Computed values

With r2SCAN, we obtain for In₅AsSb₄ (No. 166) (at 2 GPa) a volume of 26.3 Å³/atom.
Calculations on C5H11NO5 (Cc) (at 6 GPa) with CHGNet 0.3.0+D3(BJ) (machine-learned potential) yield a volume of 6.6 Å³/atom. In experiments on C5H11NO5 (Cc) at ambient pressure, the volume is 8.36 Å³/atom (122 K, diffraction).
Calculations on Ca2MgAg4Ga3 (P-4m2) with PET-MAD-S 1.6 (machine-learned potential) yield a volume of 20.9 Å³/atom.
With PBEsol, we obtain for LaNiAl (No. 189) a volume of 19.3 Å³/atom.
Calculations on CoCu (No. 221) with PET-OMat-S (machine-learned potential) yield a volume of 11.3 Å³/atom.
Calculations on RuSb (No. 62) (under biaxial strain of +1.6% in the (010) plane) with r2SCAN yield a volume of 18.6 Å³/atom. Experiment gives unstrained RuSb (Pnma) a volume of 18.15 Å³/atom (diffraction).
With PBEsol, we obtain for HgPb₂SnS₄ (No. 65) a volume of 23.9 Å³/atom.
With r2SCAN, we obtain for MoPd (No. 51) (under biaxial strain of +1.5% in the (100) plane) a volume of 15.3 Å³/atom.
Calculations on WMoRuCu (No. 25) (at 2.5 GPa) with r2SCAN yield a volume of 14.1 Å³/atom.
With TM, we obtain for Ca₂BiI (No. 123) a volume of 33.3 Å³/atom.
Calculations on ZrCo₅ (No. 216) (-2.4% uniaxial strain parallel to [111]) with SevenNet-l3i5 (machine-learned potential) yield a volume of 12.7 Å³/atom.
With HSE06, we obtain for rock-salt TaC (Fm-3m) (-1.2% biaxial strain in the (111) plane) a volume of 10.8 Å³/atom. Experimentally, unstrained TaC (Fm-3m) has a volume of 11.04 Å³/atom (diffraction).
With mBEEF, we obtain for KC2N2I (C2/m) a volume of 25.9 Å³/atom.
With PBEsol, we obtain for Hf₂Fe₂Ir₂TlGa (No. 115) a volume of 15.2 Å³/atom.
With MACE-MPA-0 (machine-learned potential), we obtain for Ge₃Sn₃Si₂ (No. 8) (under biaxial strain of +1.5% in the (001) plane) a volume of 26.8 Å³/atom.
Calculations on Cu₂ZnGeTe₃Se (No. 38) (ordered Cm structure with 42% unlike-atom pairs) with PBEsol yield a volume of 25.3 Å³/atom.
Calculations on SiGe₉ (No. 119) with MACE-MPA-0 (machine-learned potential) yield a volume of 23.0 Å³/atom.
With LDA, we obtain for UGeTe (No. 139) a volume of 22.7 Å³/atom. Experiment gives it a volume of 24.73 Å³/atom (diffraction).
Calculations on LaSc3Co4Ge2Si2 (I4mm) (-2% biaxial strain in the (001) plane) with SevenNet-0 (machine-learned potential) yield a volume of 16.8 Å³/atom.
Calculations on InGaSbAs (No. 8) with SevenNet-l3i5 (machine-learned potential) yield a volume of 29.8 Å³/atom.
Calculations on Ni₂CuPb (No. 225) with PET-OMat-S (machine-learned potential) yield a volume of 14.2 Å³/atom.
With rVV10, we obtain for GeBi2Te4 (R-3m) (-3.6% uniaxial strain along [11-20]) a volume of 33.5 Å³/atom. Experiment gives unstrained GeBi2Te4 (R-3m) a volume of 29.61 Å³/atom (diffraction).
With r2SCAN, we obtain for Ir₄N (No. 221) a volume of 13.3 Å³/atom.
With GFN1-xTB (tight binding), we obtain for Nb8Ti (I4/mmm) (-3.6% biaxial strain in the (100) plane) a volume of 18.0 Å³/atom.